PBE0@PBE predicts that ZrSn2S5Se [P3m1] has a theoretical bandgap of 2.3 eV.
r2SCAN predicts that B3PAs2 [Imm2] has a theoretical minimum direct band gap of 2.054 eV.
PBE predicts that rock-salt InSb [Fm-3m] has a volume of 29 Å³ per atom. When InSb (F-43m) is measured, the volume is 33.85 Å³/atom (diffraction).
PET-MAD-S 1.6 (machine-learned potential) gives orthorhombic NbTa5C6 [Pmmm] ((001) biaxial strain, ε = +0.75%) a volume of 11 Å³ per atom.
optB86b-vdW predicts that L11 CuPt [R-3m] (+2% uniaxial deformation along [0001], cell otherwise fixed) has a D(E) averaged from about 0.2 eV below to about 0.2 eV above E_F of 0.430 states/eV per atom and a ⟨v_F⟩ of 7.458 10⁵ m/s.
PBEsol predicts that tetragonal RuHfSr2O6 [I4/m] (biaxially strained by +2% in the (100) plane, cell otherwise fixed) has a D(E) averaged from about 0.2 eV below to about 0.2 eV above E_F of 0.278 states/eV per atom, a spin polarisation near the Fermi level of -94.79 %, a maximum local spin moment of 1.387 μB, a strain energy per atom of 12.38 meV/atom and a direction-averaged in-plane stress σ_ip (positive for tension) of 7.812 GPa.
PBEsol gives L12 SnPt3 [Pm-3m] (at 2 gigapascals) a volume of 16 Å³ per atom. In experiments on SnPt3 (Pm-3m) at ambient pressure, the volume is 16.00 Å³/atom (diffraction).
HSE06 gives zinc blende SiGe a theoretical minimum direct band gap of 2.236 eV.
SevenNet-0 (machine-learned potential) gives tetragonal Nb3Hf2N5 [I4/mmm] a G_Hill of 101.8 GPa, a VRH Young's modulus of 273.5 GPa, a second-order elastic constant C11 of 401.6 GPa, a second-order elastic constant C12 of 255.7 GPa, a second-order elastic constant C13 of 195.4 GPa and a second-order elastic constant C33 of 530.1 GPa.
HSE06@PBE gives monoclinic SnGe2STe2 [Cm] (-1% [010] uniaxial strain) a theoretical bandgap of 0.8 eV.
GW (G0W0@PBE) gives CuPt-ordered AlGaAs2 [R3m] (+3% [0001] uniaxial strain) a theoretical minimum direct band gap of 1.277 eV.
r2SCAN gives C15 Mn2Zr (without spin polarization) a D(E) averaged from about 0.2 eV below to about 0.2 eV above E_F of 1.667 states/eV per atom.
LDA gives monoclinic Nb6C5N [C2/m] a formation enthalpy of -0.8 eV per atom.
r2SCAN predicts that cubic Mg3P [Pm-3m] has a Poisson's ratio (Voigt–Reuss–Hill average) of 0.356, a polycrystalline longitudinal sound velocity of 5.756 km s⁻¹, a transverse sound velocity v_t of the polycrystalline aggregate of 2.722 km s⁻¹ and an elastic Debye temperature θ_D of 344.0 K.
PBEsol predicts that trigonal Pb3Sn2Si3 [P3m1] has a volume of 28 Å³ per atom.
rev-vdW-DF2 gives GeBiSb3Te7 [P3m1] (+0.5% biaxial strain in the (0001) plane) a strain perpendicular to the (0001) plane of -0.549 %.
RPBE gives rock salt InN a volume of 14 Å³ per atom. In experiments on InN (P63mc), the volume is 15.39 Å³/atom (diffraction).
PBEsol gives monoclinic Sc2GeSiO7 [Cm] ((001) biaxial strain, ε = -0.8%) (remark: doubtful) a harmonic mean of the directional hole effective masses of 3.077 m₀.
PET-OMAD-S+D3(BJ) (machine-learned potential) gives trigonal Cd3SeTe2 [P3m1] a formation enthalpy of -0.3 eV per atom.
PBE predicts that W3Mo3Co7 [R3m] (+3% uniaxial strain along [0001]) has a theoretical bandgap of 0.0 eV.
GFN1-xTB (tight binding) gives GeSi4C5 [R3m] a transverse sound velocity v_t of the polycrystalline aggregate of 6.053 km s⁻¹ and an elastic Debye temperature θ_D of 884.8 K.
PBE+D3(BJ) gives Mg3Bi2S2Cl8 [C2/m] a theoretical minimum direct band gap of 2.039 eV.
PBEsol predicts that monoclinic SiWO5 [Pm] has a volume of 14 Å³ per atom.
PET-OMAD-S (machine-learned potential) gives tetragonal ZnAu2SiS4 [I-42m] (at 6 gigapascals) a volume of 19 Å³ per atom.